{"compound": "CaZn4Al2 (1 0 1)", "space_group": "I4/mmm", "system": "slab thickness = 4.1 Å", "method": "optB86b-vdW", "remark": "doubtful: it includes the strain energy of another functional's geometry", "surface energy γ [J/m2]": 1.01}
{"compound": "La2SbTe3", "space_group": "P4/nmm", "method": "LDA", "density of states within about 0.4 eV of the Fermi energy [states/eV per atom]": 0.206}
{"compound": "ordered PbS0.6Se0.4 (1 1 0)", "space_group": "I4/mmm", "system": "slab thickness = 6.0 Å", "method": "r2SCAN", "surface energy γ [J/m2]": 0.15}
{"compound": "SrAl2H2", "space_group": "P-3m1", "method": "PET-MAD-S 1.6 (machine-learned potential)", "enthalpy of formation [eV per atom]": -0.35}
{"compound": "Ba3SrZn8Al2Sn6", "space_group": "Fmm2", "method": "HSE06", "calculated bandgap [eV]": 0.00}
{"compound": "GeO2 (0 0 1)", "space_group": "Pnma", "system": "slab thickness = 12.2 Å", "method": "r2SCAN+rVV10", "calculated bandgap [eV]": 1.06, "expt.": "bulk GeO2 (rutile, P42/mnm): band gap 4.68 eV"}
{"compound": "AsP", "system": "point defect Ge_As in a sheet, 25% Ge-doped", "method": "SOGGA", "remark": "doubtful", "vacuum work function [eV]": 4.93}
{"compound": "B2 NpTe", "method": "PET-OMat-S (machine-learned potential)", "V/N [Å3/atom]": 27.1}
{"compound": "Mg2CdHgSe4", "space_group": "I-42m", "system": "point defect Bi_Se, 1 out of 16", "method": "PBEsol", "remark": "doubtful", "energy of substitution [eV]": 2.68}
{"compound": "Mg3Ni5O8", "space_group": "R-3m", "method": "PBEsol", "remark": "not the ground state; doubtful: the cells may be in different spin or electronic states, so their differences needn't come from the stated change", "density of states within about 0.4 eV of the Fermi energy [states/eV per atom]": 0.095, "spin polarisation near the Fermi level [%]": -38.55}
{"compound": "W4STe7", "space_group": "P3m1", "system": "neutral S-on-Te antisite (site 1 of 7), 36-atom cell, from the pure elements", "method": "HSE06", "remark": "doubtful: it includes the strain energy of another functional's geometry", "energy of formation [eV]": -1.02}
{"compound": "Sr7Bi3O2", "space_group": "I4/mmm", "system": "point defect Bi_Sr^0 (site 3 of 3), 24-site supercell", "method": "HSE06", "density of states within about 0.4 eV of the Fermi energy [states/eV per atom]": 0.150}
{"compound": "LiFeO3", "space_group": "R-3", "method": "TASK", "largest local magnetic moment (spin contribution) [μ_B]": 2.719}
{"compound": "SnS2", "space_group": "I41/amd", "system": "point defect Be_Sn, 1 out of 8", "method": "HSE06", "remark": "doubtful: it includes the strain energy of another functional's geometry", "energy of substitution [eV]": 2.04}
{"compound": "YScAuAg (1 1 0)", "space_group": "F-43m", "system": "slab thickness = 4.9 Å", "method": "r2SCAN+D3(BJ)-ATM", "remark": "doubtful", "density of states within about 0.2 eV of the Fermi energy [states/eV per atom]": 0.961}
{"compound": "Cs3IrH6", "space_group": "Fm-3m", "system": "(110) surface, 6.3 Å film", "method": "HISS+SOC", "IP [eV]": 3.44}
{"compound": "zinc-blende HgSe", "system": "point defect Li_Hg, 1 out of 16", "method": "r2SCAN", "lattice constant a [Å]": 6.153, "doped-site bond distance d_avg, averaged over the 4 nearest neighbours [Å]": 2.534, "lattice volume change on a per-atom basis [%]": -1.866}
{"compound": "Sr3Ti2O6", "space_group": "I4/mmm", "system": "N substituting for O (next to 1 Ti), 16.7% N", "method": "PBEsol", "density of states within about 0.4 eV of the Fermi energy [states/eV per atom]": 0.282}
{"compound": "ilmenite NiTiO3", "method": "rigid-ion Morse (force field)", "remark": "not the ground state", "V/N [Å3/atom]": 10.4, "expt.": "volume 10.08 Å³/atom (diffraction)"}
{"compound": "YAgAl", "space_group": "P-6m2", "system": "point defect Y_Ag^0, 36-site supercell, all Δμ = 0 relative to the elemental phases", "method": "AM05", "remark": "doubtful: it includes the strain energy of another functional's geometry", "energy of formation [eV]": 1.31}
{"compound": "Ni3O4", "space_group": "Cmmm", "system": "point defect V_Ni^0 (site 2 of 2), 28-site supercell", "method": "TASK", "density of states within about 0.4 eV of the Fermi energy [states/eV per atom]": 0.256, "spin polarisation near the Fermi level [%]": 63.29, "net spin magnetic moment per cell [μ_B]": 12, "largest local magnetic moment (spin contribution) [μ_B]": 1.578}
{"compound": "CaMn2NAs", "space_group": "Cmcm", "system": "point defect B_i^0, 30-site supercell, all Δμ = 0 relative to the elemental phases", "method": "BEEF-vdW", "remark": "doubtful: it includes the strain energy of another functional's geometry", "energy of formation [eV]": 1.93}
{"compound": "BeHg3Te4", "space_group": "I-42m", "method": "r2SCAN", "Hill shear modulus [GPa]": 18.27, "Young's modulus (Voigt–Reuss–Hill average) [GPa]": 48.20, "C11 [GPa]": 59.95, "C12 [GPa]": 36.68, "C13 [GPa]": 36.79, "C33 [GPa]": 58.70}
{"compound": "Sr2SnI6", "space_group": "R-3m", "system": "point defect H_i^0, 36-site supercell", "method": "LDA", "net spin magnetic moment per cell [μ_B]": 1, "largest local magnetic moment (spin contribution) [μ_B]": 0.454}
{"compound": "AuAlS2 (0 1 0)", "space_group": "P2/c", "system": "slab thickness = 3.5 Å", "method": "HSE03", "calculated minimum direct band gap [eV]": 2.680}
{"compound": "Hf6C3N2O (1 0 0)", "space_group": "C2/m", "system": "slab thickness = 13.7 Å", "method": "r2SCAN", "vacuum work function [eV]": 2.42}
{"compound": "ZnTiN2", "space_group": "Pna21", "system": "(010) surface, 6.5 Å film", "method": "r2SCAN", "IP [eV]": 4.51}
{"compound": "L12 Ni3Fe", "space_group": "Pm-3m", "system": "point defect In_Ni, 1 out of 24", "method": "PBEsol+DMFT", "largest persistent d-electron local moment in the paramagnet [μ_B]": 2.566, "largest equal-time local magnetic moment of any d shell [μ_B]": 2.771}
{"compound": "Ti2V2CN3", "space_group": "R-3m", "system": "(11-20) surface, 5.9 Å film", "method": "LDA", "remark": "doubtful: it includes the strain energy of another functional's geometry", "surface energy γ [J/m2]": 3.04}
{"compound": "YRu4Sn6", "space_group": "I-42m", "system": "(001) surface, 14.7 Å film", "method": "HSE06", "density of states within about 0.2 eV of the Fermi energy [states/eV per atom]": 0.305}
{"compound": "CdZn2STeSe", "space_group": "I212121", "method": "r2SCAN", "hole eff. mass (directional harmonic avg.) [mₑ]": 0.415, "ΔH_mix relative to CdZn2STe2 (C222) and CdZn2SSe2 (C222) [meV/atom]": 10.92}
{"compound": "Cd4ZnSe2Te3 (0 1 0)", "space_group": "Imm2", "system": "slab thickness = 4.4 Å", "method": "optB88-vdW", "electron affinity [eV]": 3.69}